Task: estimate the DFT-HSE06 result for Ba2HgPdO4 [P4/mmm, no. 123].
Answer: calculated minimum direct energy gap 1.93 eV

Q: What does DFT-HSE06 give for spinel Y2CdS4 [Fd-3m, no. 227]?
A: The calculated minimum direct energy gap is 2.11 eV.

Q: What does DFT-HSE06 give for perovskite SrTaO2N [I4/mcm, no. 140]?
A: The calculated minimum direct energy gap is 2.04 eV, the mass density is 8.11 g/cm³ and the E_compound − E_competing phases is 49 meV per atom.
In experiments on it, the band gap is 2.1 eV (tetragonal perovskite, powder, diffuse reflectance).

Q: What does DFT-r2SCAN give for ordered NaGe0.5Si0.5 [C2/c, no. 15] (without spin polarization)?
A: The calculated minimum direct energy gap is 1.33 eV.

Task: estimate the DFT-HSE06 result for spinel Lu2CdSe4.
Answer: calculated minimum direct energy gap 1.51 eV

Task: estimate the HSEsol result for CsK2Bi [Fm-3m, no. 225].
Answer: calculated minimum direct energy gap 1.01 eV, mass density 4.27 g/cm³ and E_compound − E_competing phases -7 meV per atom

Q: What does DFT-HSE06 give for Cs2GeClF5 [I4mm, no. 107]?
A: The calculated minimum direct energy gap is 6.46 eV.

Task: estimate the PBE0 result for Pb2ZnF6 [I4/mmm, no. 139].
Answer: calculated minimum direct energy gap 6.84 eV, mass density 7.78 g/cm³ and E_compound − E_competing phases 38 meV per atom

Q: What does DFT-HSE06 give for HgSe6Br2 [C2/m, no. 12]?
A: The calculated minimum direct energy gap is 1.86 eV.

Task: estimate the DFT-HSE06 result for Ba2YInSe5 [Cmc21, no. 36].
Answer: calculated minimum direct energy gap 2.08 eV
Experimentally, it has a band gap of 2.31 eV (powder, diffuse reflectance).

Task: estimate the DFT-PBE result for cubic perovskite LaScO3 [Pm-3m].
Answer: calculated minimum direct energy gap 2.84 eV
As measured, LaScO3 (Pnma) has a band gap of 6.0 eV (onset of optical conductivity).

Task: estimate the r²SCAN+U result for MnBO3 [P21/c, no. 14].
Answer: calculated minimum direct energy gap 0.56 eV

Q: What does DFT-HSE06 give for CuCo2InTe4 [I-42m]?
A: The calculated minimum direct energy gap is 2.07 eV.

Q: What does DFT-r2SCAN give for RuOBr2 [Immm]?
A: The calculated minimum direct energy gap is 0.86 eV.

Task: estimate the DFT-HSE06 result for TeS2 [P-3m1].
Answer: calculated minimum direct energy gap 0.83 eV

Task: estimate the DFT-HSE06 result for LiRaTeF [P4/nmm, no. 129].
Answer: calculated minimum direct energy gap 3.41 eV, mass density 6.02 g/cm³ and E_compound − E_competing phases 61 meV per atom